First-principles data

DFT-HSE06 gives AlKTe₂ (I4/mcm) a cell volume per atom of 32.9 Å³/atom. r²SCAN+rVV10 predicts that Ca2PrPd3 (Cmmm) has a cell volume per atom of 22.1 Å³/atom. r²SCAN+U predicts that MoFeLaCaO₆ (P2₁) has a cell volume per atom of 12.2 Å³/atom. DFT-r2SCAN predicts that Na3Pd (Fm-3m) has a cell volume per atom of 22.8 Å³/atom. r²SCAN+rVV10 gives FeAl3 (P42/mnm) a cell volume per atom of 15.2 Å³/atom. DFT-r2SCAN predicts that ScCo3P2 (C2/m) has a cell volume per atom of 12.0 Å³/atom. DFT-r2SCAN gives CoTmSi₂ (Cmcm) a cell volume per atom of 15.6 Å³/atom. r²SCAN+rVV10 predicts that In4GeAs2Te (I-42m) has a cell volume per atom of 30.1 Å³/atom. DFT-r2SCAN predicts that Y₅C (R3̄m) has a cell volume per atom of 28.5 Å³/atom. DFT-r2SCAN gives TaSbO₅ (C2/c) a cell volume per atom of 12.2 Å³/atom. DFT-r2SCAN gives IrFe₂B₂ (P4/mbm) a cell volume per atom of 9.8 Å³/atom. r²SCAN+rVV10 gives HoInTe2 (R-3m) a cell volume per atom of 32.8 Å³/atom. DFT-r2SCAN gives GdTh5 (Cmmm) a cell volume per atom of 32.1 Å³/atom. DFT-r2SCAN gives Sc3SeS2 (Immm) a cell volume per atom of 18.6 Å³/atom. r²SCAN+rVV10 predicts that Cd₄Ag₇NaSi₄Te₈Se₈ (P1) has a cell volume per atom of 28.0 Å³/atom. r²SCAN+rVV10 gives RhZnB₄C₁₆N₁₆ (C2/m) a cell volume per atom of 14.8 Å³/atom. r²SCAN+U predicts that CrAgF₄ (P2₁/c) has a cell volume per atom of 12.9 Å³/atom. DFT-r2SCAN predicts that Nb₁₅PbN₂₀ (Cm) has a cell volume per atom of 11.7 Å³/atom. DFT-r2SCAN gives SrAu5Zn (I-4m2) a cell volume per atom of 19.6 Å³/atom. DFT-r2SCAN gives Y2Cu3Ga5 (Ibam) a cell volume per atom of 17.1 Å³/atom. DFT-r2SCAN gives IrCr₃N (Pm3̄m) a cell volume per atom of 11.7 Å³/atom. DFT-PBEsol gives Sc5Si3 (P63/mcm) a cell volume per atom of 19.1 Å³/atom. r²SCANh gives SnCd₈Be₇Si₁₆As₃₂ (I4̄) a cell volume per atom of 21.8 Å³/atom. r²SCAN+rVV10 gives PbSb2O6-type calcium metaantimonate (P3̄1m) a cell volume per atom of 13.2 Å³/atom. In the lab, CaSb2O6 (P-31m) shows a volume of 13.27 Å³/atom (294 K, diffraction). DFT-r2SCAN predicts that AuPdDySi₂ (I4̄m2) has a cell volume per atom of 17.5 Å³/atom. r²SCAN+rVV10 gives CaAl(HAsO4)(AsO4)·2H2O (P21) a cell volume per atom of 11.5 Å³/atom. DFT-r2SCAN gives Rb₂GeTeO₆ (Imma) a cell volume per atom of 14.0 Å³/atom. DFT-r2SCAN gives ScCoAl5 (P4/mmm) a cell volume per atom of 15.9 Å³/atom. DFT-r2SCAN predicts that Gd2Zr2O7 (Fd-3m) has a cell volume per atom of 13.4 Å³/atom. DFT-r2SCAN predicts that CdBeGe₂Sb₄ (I4̄) has a cell volume per atom of 28.4 Å³/atom. HSE06+D3 gives PbRb₂O₃ (Cmc2₁) a cell volume per atom of 19.5 Å³/atom. Experimentally, PbRb2O3 (Cmc21) has a volume of 20.34 Å³/atom (diffraction). DFT-r2SCAN gives Mn3GaN (Pm-3m) a cell volume per atom of 12.7 Å³/atom. Experimentally, it has a volume of 11.85 Å³/atom (diffraction).